Computed values

When hexagonal Ge2 Ru1 Sn3 Y3 [P-62m] (+1.5% uniaxial strain along [1-100]) is calculated with HSE06, the computed energy band gap is 0.00 eV.
We ran CHGNet 0.3.0 (machine-learned potential) on monoclinic Cl4 O2 Pu1 Rb2 [C2/m] and found that its atomic volume is 29.3 A^3/atom. In experiments on it, the volume is 26.12 Å³/atom (100 K, diffraction).
When orthorhombic MnAl6 (-1.5% uniaxial strain along [001]) is calculated with HSE06, the DOS near E_F (about ±0.4 eV) is 0.216 states/eV per atom, the E_strain is 1.660 meV/atom and the uniaxial stress (+ tensile, − compressive) is -2.504 GPa.
When monoclinic C14H8Se2 [P21/c] (-1% biaxial strain in the (100) plane) is calculated with HSE06+D3(BJ), the computed smallest direct gap is 3.101 eV and the m_h* (harmonic average over directions) is 3.462 mₑ.
When hexagonal Cl3 Cs1 Ta1 [P63/mmc] is calculated with PBEsol (remark: doubtful: the k-mesh, or the interpolation on it, may be too coarse), the DOS near E_F (about ±0.2 eV) is 0.343 states/eV per atom.
When Hf6GeSi [Pm-3] is calculated with PBEsol, the bulk modulus K is 125 GPa.
When rhombohedral Ag3 Sr1 [R-3m] is calculated with SOGGA, the atomic volume is 23.9 A^3/atom.
When MgCo2Sn [P4/mmm] is calculated with r²SCAN, the elastic constant C13 is 118.4 GPa, the elastic constant C33 is 192.5 GPa, the elastic constant C44 is 102.1 GPa, the Poisson's ratio (Hill) is 0.268, the polycrystalline P-wave velocity is 5.667 km s⁻¹ and the polycrystalline transverse sound velocity is 3.192 km s⁻¹.